First-principles data

Formula & Space group & System & experiment & Functional & Volume [Å³/atom] \\
\hline
InOF & Pmn21 & - & InOF (Fddd): volume 12.48 Å³/atom (diffraction) & HSE06 & 13.7 \\
Bi$_{15}$Sc$_{16}$AlO$_{48}$ & R3, No. 146 & - & - & r²SCANh & 13.4 \\
SnV6O12 & R-3 & - & - & r2SCAN & 10.0 \\
CW$_{54}$ & P4/mmm, tetragonal & spin-paired calculation & - & r2SCAN & 15.8 \\